Computed values

Within hybrid DFT (HSE06), Ba2LaSbO6 (space group Fm-3m) is found to have a computed electronic band gap of 5.81 eV.
Within HISS, monoclinic Zr$_4$V$_3$CrGe$_4$ (space group C2/m, No. 12) (at a pressure of 5 GPa) is found to have a computed electronic band gap of 0.00 eV.
Within hybrid DFT (HSE06), triclinic BaPtTe$_6$ (space group P$\bar{1}$, No. 2) is found to have a computed electronic band gap of 0.90 eV.
tetragonal ScTiCu$_4$SiAl (space group P4/mmm, No. 123) was studied in hybrid DFT (HSE06), where its computed electronic band gap equals 0.00 eV.
monoclinic SnTaSbO$_6$ (space group C2, No. 5) was studied in HSEsol, where its computed electronic band gap equals 1.96 eV.
Within DD-r2SCANH, ZrHfS3Se (space group P3m1) is found to have a computed electronic band gap of 1.46 eV.
alpha-NaFeO2-type SrHfN$_2$ (space group R$\bar{3}$m, No. 166) was studied in DFT-LDA, where its computed electronic band gap equals 0.22 eV.
Within PBEsol+DMFT, WMo2O8 (space group P-3m1) (+3% biaxial strain in the (0001) plane) is found to have a computed electronic band gap of 0.00 eV.
VPd3 (space group Pm-3m) (+1.5% uniaxial strain along [111]) was studied in HISS (remark: not the ground state), where its computed electronic band gap equals 0.00 eV.
Within HISS, monoclinic Sc$_4$CN (space group P2/m, No. 10) is found to have a computed electronic band gap of 0.00 eV.
Within r2SCAN+SOC, Mo3Ru2Cu3 (space group P-4m2) is found to have a computed electronic band gap of 0.00 eV.
Within rVV10, monoclinic SnGe$_5$P$_6$ (space group Cm, No. 8) is found to have a computed electronic band gap of 0.00 eV.
Within HSEsol, trigonal WSn$_2$SSe$_5$ (space group P3m1, No. 156) is found to have a computed electronic band gap of 0.00 eV.
trigonal CsRbTeF$_6$ (space group P3, No. 143) ((0001) plane strained biaxially by +0.5%) was studied in r2SCAN+SOC, where its computed electronic band gap equals 5.11 eV.
two-layer pseudowollastonite (CaSiO3) (space group C2/c) (+2% biaxial strain in the (001) plane) was studied in revPBE0, where its computed electronic band gap equals 7.38 eV.
tetragonal ordered Cd$_{0.5}$Hg$_{0.5}$S (space group I$\bar{4}$2d, No. 122) was studied in hybrid DFT (HSE06), where its computed electronic band gap equals 1.21 eV.
BrCuI<sub>3</sub>Zn (space group P1) was studied in r2SCAN+D3(BJ), where its computed electronic band gap equals 0.00 eV.
Within hybrid DFT (HSE06), orthorhombic CdZn$_2$S$_2$Se (space group Imm2, No. 44) is found to have a computed electronic band gap of 2.30 eV.
Within hybrid DFT (HSE06), hexagonal HfPd$_2$Si (space group P6$_3$/mmc, No. 194) (same cell size and shape as HfPd$_2$Al) is found to have a computed electronic band gap of 0.00 eV.
monoclinic RbTaSI$_4$ (space group C2, No. 5) (same cell size and shape as RbTaSBr$_4$) was studied in DFT-LDA, where its computed electronic band gap equals 0.39 eV.
Within hybrid DFT (HSE06), orthorhombic Au$_2$TiSe$_3$ (space group Imm2, No. 44) is found to have a computed electronic band gap of 1.03 eV.
monoclinic Sc$_2$SiGeO$_7$ (space group Cm, No. 8) ((001) in-plane biaxial strain of -2.25%, no out-of-plane cell relaxation) was studied in MN12-SX, where its computed electronic band gap equals 6.92 eV.
cubic K$_2$YO$_6$I (space group Fm$\bar{3}$m, No. 225) was studied in hybrid DFT (HSE06), where its computed electronic band gap equals 4.02 eV.
Within HISS, CaPb2I6 (space group C2/m) is found to have a computed electronic band gap of 3.50 eV.
Sr2PbSe3 (space group P-3m1) was studied in hybrid DFT (HSE06), where its computed electronic band gap equals 2.39 eV.
Experiment gives unstrained ScNbO4 (monoclinic wolframite-type, P2/c) a band gap of 4.8 eV (powder, UV-vis diffuse reflectance). Within hybrid DFT (HSE06), monoclinic scandium niobate (space group C2/m, No. 12) ((001) plane strained biaxially by +0.8%) is found to have a computed electronic band gap of 4.86 eV.
orthorhombic Hf$_2$ZnN (space group Cmcm, No. 63) was studied in optB86b-vdW, where its computed electronic band gap equals 0.00 eV.
Within DFT (PBEsol), tetragonal MoPdNi$_2$Ge$_2$ (space group P4mm, No. 99) (uniaxially strained by -1% along [001]) is found to have a computed electronic band gap of 0.00 eV.
cubic Mg$_6$Al$_2$N (space group Fm$\bar{3}$m, No. 225) was studied in MS0, where its computed electronic band gap equals 0.00 eV.
orthorhombic lithium hafnate (space group Cmmm, No. 65) was studied in SCAN0, where its computed electronic band gap equals 6.69 eV.
tetragonal AgCuCdSiTe$_4$ (space group I$\bar{4}$, No. 82) ((110) plane strained biaxially by +2%) was studied in r2SCAN+SOC, where its computed electronic band gap equals 0.33 eV.
monoclinic sodium stannate (space group C2/c, No. 15) was studied in DD-RSH-CAM, where its computed electronic band gap equals 5.92 eV.